Compound	Symmetry	System	measured	Theory	Remark	Result
Pb3Zn2S5	#166	-	-	DFT-PBEsol	without LO-TO splitting	highest zone-center phonon frequency 261 cm⁻¹
AlAsO4	#82	+2% biaxial strain in the (001) plane	-	DFT-HSE06	doubtful: two programs disagree under PBEsol	shortest distance from O to its first shell of neighbours 1.675 Å
In2Ga5P4As3	#8	-	-	SCAN	-	calculated band gap 0.92 eV
Ta2Al	#139	-	-	DFT-HSE06	without LO-TO splitting	highest zone-center phonon frequency 306 cm⁻¹
MgCN2	#194	-	-	DFT-PBEsol	-	lowest optical phonon at the zone centre (negative if imaginary) 30.40 cm⁻¹
NaMgSb	P4/nmm	-	volume = 27.57 Å³/atom (diffraction)	DFT-r2SCAN	-	volume 27.4 Å³ per atom
GaAlNP	#156	-1.5% uniaxial strain along [11-20]	-	DFT-PBEsol	-	lowest optical phonon at the zone centre (negative if imaginary) 65.15 cm⁻¹
Ti3SSe5	#156	-	-	HSE06+D3(BJ)	-	density of states within about 0.2 eV of the Fermi level 0.142 states/eV per atom; shear modulus (Hill average) 37.57 GPa; Young's modulus (Hill average) 89.10 GPa; elastic constant C11 141.9 GPa; elastic constant C12 29.15 GPa; elastic constant C13 13.60 GPa
KCN	#62	-	-	DFT-HSE06	-	lowest optical phonon at the zone centre (negative if imaginary) 18.05 cm⁻¹
HgGaAlTe3Se	#1	-	-	DFT-PBEsol	-	transverse speed of sound in a polycrystal 1.726 km/s; elastic Debye temperature 184.1 K
GaSb2O4Br	#123	-	-	DFT (LDA)	-	volume 14.1 Å³ per atom
Sc2B3C	#44	-	-	DFT-PBEsol	-	elastic Debye temperature 1158 K
MoNiAl2	#225	+2% biaxial strain in the (001) plane	-	AM05	-	lowest optical phonon at the zone centre (negative if imaginary) 172.2 cm⁻¹
Zr2P2O	#12	-1% biaxial strain in the (100) plane	-	DFT-HSE06	-	density of states within about 0.2 eV of the Fermi level 0.109 states/eV per atom; energy relative to the unstrained cell 2.703 meV/atom; mean in-plane stress, positive in tension -2.356 GPa
Sn2Ge5Si	P3m1	+1.5% uniaxial strain along [0001]	-	DFT-PBEsol	-	volume 25.6 Å³ per atom
Ge4MgSSe4	#160	-	-	HISS	doubtful: it relaxed to a cell whose proportions differ from the given one's by over 8%	mean electron effective mass 0.30 electron masses
Pb5Hg2S6Se	#44	-	-	DFT-HSE06	-	density 6.082 g/cm³; mean distance to the nearest neighbour 2.760 Å; lattice constant a 4.422 Å; lattice constant b 4.552 Å; lattice constant c 46.34 Å; mean distance from the Pb site to its 4 nearest neighbours 2.860 Å
ordered In0.2Al0.8N	#166	at 8 GPa	-	SCAN+rVV10	-	volume 8.8 Å³ per atom
LuIn4GaN6	#12	-	-	DFT-HSE06	-	formation energy -0.10 eV per atom
TiPtS3Te	P3m1	-	-	HSE06+D3(BJ)	-	formation energy -0.93 eV per atom
MoBr6	#162	at 3 GPa	-	rVV10	-	calculated band gap 0.00 eV
Mg2Cd3ZnTe6	#21	-	-	DFT-PBEsol	-	transverse speed of sound in a polycrystal 1.665 km/s; elastic Debye temperature 174.1 K
ordered Hg0.2Zn0.8Te	#160	-1.5% uniaxial strain along [1-100]	-	DFT-r2SCAN	without LO-TO splitting	highest zone-center phonon frequency 196 cm⁻¹
Y2S2BrI	#25	on the lattice of Sc2S2BrI	-	r2SCAN0	-	calculated smallest direct gap 3.818 eV